{"formula": "RbLaS2", "sg": "R-3m", "xc": "HSEsol", "calculated band gap [eV]": 1.9, "experimental value": "RbLaS2 (R-3m): band gap = 3.84 eV (doped, band edge in photoluminescence excitation)"}
{"formula": "hexagonal perovskite RbMgH3", "sg": "P63/mmc", "xc": "HSE06 hybrid DFT", "calculated band gap [eV]": 3.7}